Simulation summary

[PBEsol] alpha-V2O5, -3% isotropic strain within the (100) plane: lowest optical phonon at the zone centre (negative if imaginary) = 53.17 cm⁻¹, mean electronic relative permittivity = 5.743, long-wavelength refractive index (mean over directions) = 2.396 [experiment: unstrained V2O5 (Pmmn): electronic permittivity = 4, refractive index = 2.42]
[PBEsol] Cs3RbPd2Te4 (space group C2, monoclinic), under 1 GPa: lowest optical phonon at the zone centre (negative if imaginary) = 36.40 cm⁻¹
[PET-OMAD-S (machine-learned potential)] Zn4S3Te (space group R3m, rhombohedral), -4.5% uniaxial deformation along [0001]: lowest optical phonon at the zone centre (negative if imaginary) = 34.38 cm⁻¹
[r²SCAN] Na2MgHgF6 (space group R3, rhombohedral), +1% uniaxial deformation along [1-100], cell otherwise fixed: lowest optical phonon at the zone centre (negative if imaginary) = 104.6 cm⁻¹, mean electronic relative permittivity = 2.210, long-wavelength refractive index (mean over directions) = 1.486
[PBEsol] LuTaO4 (space group I4_1/a, tetragonal): lowest optical phonon at the zone centre (negative if imaginary) = 72.90 cm⁻¹, mean electronic relative permittivity = 4.834, long-wavelength refractive index (mean over directions) = 2.199, birefringence (extraordinary less ordinary index) = -0.059 [experiment: LuTaO4 (M'-type fergusonite, P2/a, P2/c): electronic permittivity = 4.18 (ceramic, 300 K, infrared reflectivity fit)]
[PBEsol+D3(BJ)] IO2F (space group Cc, monoclinic), +2% isotropic strain within the (010) plane (remark: doubtful: this method may have relaxed the cell to another structure than the given one): lowest optical phonon at the zone centre (negative if imaginary) = 74.02 cm⁻¹
[PBEsol] MnZnP2O7 (space group C2, monoclinic): lowest optical phonon at the zone centre (negative if imaginary) = 88.19 cm⁻¹
[optPBE-vdW] ZnIn2Cl4 (space group C2/m, monoclinic): lowest optical phonon at the zone centre (negative if imaginary) = 23.68 cm⁻¹
[PET-OMat-S (machine-learned potential)] MnRhPtGa (space group F-43m, cubic), fixed MnRhPtAl cell: lowest optical phonon at the zone centre (negative if imaginary) = 128.8 cm⁻¹
[PBEsol] Lu2AlGaN4 (space group C2/m, monoclinic), fixed Sc2AlGaN4 cell: lowest optical phonon at the zone centre (negative if imaginary) = 123.5 cm⁻¹
[r²SCAN] Sc3Ni2Zn (space group P4/mmm, tetragonal), +2.4% biaxial strain parallel to (100), zero out-of-plane strain: lowest optical phonon at the zone centre (negative if imaginary) = 87.30 cm⁻¹
[r²SCAN+D3(BJ)-ATM] Mg2SiO4 (space group I-42d, tetragonal), under 1.5 GPa: lowest optical phonon at the zone centre (negative if imaginary) = 141.7 cm⁻¹, mean electronic relative permittivity = 2.678, long-wavelength refractive index (mean over directions) = 1.636, birefringence (extraordinary less ordinary index) = -0.016 [experiment: Mg2SiO4 (forsterite, Pnma) at ambient pressure: size of the birefringence = 0.035 (at 589 nm, gamma minus alpha); Mg2SiO4 (olivine) at ambient pressure: refractive index = 1.651 (at 589 nm, mean index)]
[PBEsol] VPd2Pt (space group P4/mmm, tetragonal), -0.8% isotropic strain within the (100) plane: lowest optical phonon at the zone centre (negative if imaginary) = 122.2 cm⁻¹
[r²SCAN] GeGa2O4 (space group Ama2, orthorhombic), +2% isotropic strain within the (010) plane: lowest optical phonon at the zone centre (negative if imaginary) = 42.63 cm⁻¹, mean electronic relative permittivity = 3.540, long-wavelength refractive index (mean over directions) = 1.881
[HSE06] GeSn4C (space group Cm, monoclinic): lowest optical phonon at the zone centre (negative if imaginary) = 39.13 cm⁻¹
[r²SCAN] Na2MnSnI6 (space group R3, rhombohedral): lowest optical phonon at the zone centre (negative if imaginary) = 39.05 cm⁻¹
[HSE06] fluorite-type PtSn2 (space group Fm-3m, cubic), +1% isotropic strain within the (111) plane: lowest optical phonon at the zone centre (negative if imaginary) = 123.9 cm⁻¹
[PBEsol] Zr4CO3 (space group P2/m, monoclinic): lowest optical phonon at the zone centre (negative if imaginary) = 144.1 cm⁻¹, electron-phonon coupling constant λ = 0.386, electrons' mean free path at 300 K = 6.182 nm
[PET-OMat-S+D3(BJ) (machine-learned potential)] CdGePSb (space group I2_12_12_1, orthorhombic): lowest optical phonon at the zone centre (negative if imaginary) = 35.45 cm⁻¹
[PBEsol] BaRhO6I (space group P312, trigonal), under +4.5% shear between [11-20] and [0001]: lowest optical phonon at the zone centre (negative if imaginary) = 70.63 cm⁻¹, mean electronic relative permittivity = 5.648, long-wavelength refractive index (mean over directions) = 2.377
[PET-MAD-S 1.6 (machine-learned potential)] InGaScP3 (space group P6_3mc, hexagonal): lowest optical phonon at the zone centre (negative if imaginary) = 15.90 cm⁻¹
[HSE06] YIn2S3 (space group P-3m1, trigonal), fixed YSc2S3 cell: lowest optical phonon at the zone centre (negative if imaginary) = 100.3 cm⁻¹
[PBEsol] Y2Zn (space group I4/mcm, tetragonal): lowest optical phonon at the zone centre (negative if imaginary) = 46.99 cm⁻¹
[PET-OMAD-S (machine-learned potential)] Sc3Sb2Se (space group Immm, orthorhombic), -3.6% uniaxial deformation along [100], cell otherwise fixed: lowest optical phonon at the zone centre (negative if imaginary) = 42.54 cm⁻¹
[r²SCAN] RhNi2Ag3 (space group P4/mmm, tetragonal): lowest optical phonon at the zone centre (negative if imaginary) = 68.43 cm⁻¹
[r²SCAN] Al4N3P (space group P-43m, cubic): lowest optical phonon at the zone centre (negative if imaginary) = 255.4 cm⁻¹, mean lattice thermal conductivity at 300 K = 73.11 W/(m K), mean lattice thermal conductivity at 300 K with a single isotope of each element = 73.13 W/(m K)
[r²SCAN] Sc3YO (space group Pm-3m, cubic), under 0.5 GPa: lowest optical phonon at the zone centre (negative if imaginary) = 171.9 cm⁻¹
[PET-MAD-S 1.6 (machine-learned potential)] BaPdZn2Ga (space group Imm2, orthorhombic), under 2 GPa: lowest optical phonon at the zone centre (negative if imaginary) = 43.09 cm⁻¹
[PBEsol] Mg3ZnSe2Te2 (space group R3m, rhombohedral), fixed Cd3ZnSe2Te2 cell: lowest optical phonon at the zone centre (negative if imaginary) = 34.09 cm⁻¹
[HSE06] KRbMg3GeP4 (space group P2), +1.2% uniaxial strain along [001]: lowest optical phonon at the zone centre (negative if imaginary) = 46.11 cm⁻¹
[r²SCAN] MoPt2Zn (space group P4/mmm, tetragonal), fixed MoRh2Zn cell: lowest optical phonon at the zone centre (negative if imaginary) = 109.8 cm⁻¹
[PBEsol] LiZrSe2 (space group P-3m1, trigonal), +0.75% uniaxial deformation along [0001]: lowest optical phonon at the zone centre (negative if imaginary) = 144.4 cm⁻¹